DFT results

compound  symmetry  method  result  lab value
rock-salt AgCl  Fm-3m  PET-OMAD-S (machine-learned potential)  Hill shear modulus 7.98 GPa; Hill-averaged Young's modulus 22.80 GPa; elastic tensor component C$_{11}$ 75.24 GPa; elastic tensor component C$_{12}$ 42.49 GPa; elastic tensor component C$_{44}$ 4.71 GPa; highest Γ-point phonon frequency of the simulation cell 187.5 cm^-1  shear modulus = 8.03 GPa (isotropic average of measured elastic constants), Young's modulus = 20 GPa, C11 = 60.1 GPa (NaCl type, single crystal, 298 K), C12 = 35.8 GPa (295 K), C44 = 6.25 GPa (single crystal, 293 K, ultrasonic)
Y3GaN4  P-4m2  PET-OMAD-S (machine-learned potential)  Hill shear modulus 30.01 GPa; Hill-averaged Young's modulus 83.14 GPa; elastic tensor component C$_{11}$ 183.2 GPa; elastic tensor component C$_{12}$ 89.69 GPa; elastic tensor component C$_{13}$ 113.5 GPa; elastic tensor component C$_{33}$ 117.8 GPa  -
γ''-NbNi$_3$  -  PET-OMAD-S (machine-learned potential)  Hill shear modulus 98.61 GPa; Hill-averaged Young's modulus 256.0 GPa; elastic tensor component C$_{11}$ 305.6 GPa; elastic tensor component C$_{12}$ 176.5 GPa; elastic tensor component C$_{13}$ 155.6 GPa; elastic tensor component C$_{33}$ 315.8 GPa  -
TaSiC$_2$  P-4m2, tetragonal  SevenNet-0 (machine-learned potential)  Hill shear modulus 50.49 GPa; Hill-averaged Young's modulus 136.5 GPa; elastic tensor component C$_{11}$ 266.2 GPa; elastic tensor component C$_{12}$ 63.29 GPa; elastic tensor component C$_{13}$ 129.2 GPa; elastic tensor component C$_{33}$ 209.6 GPa  -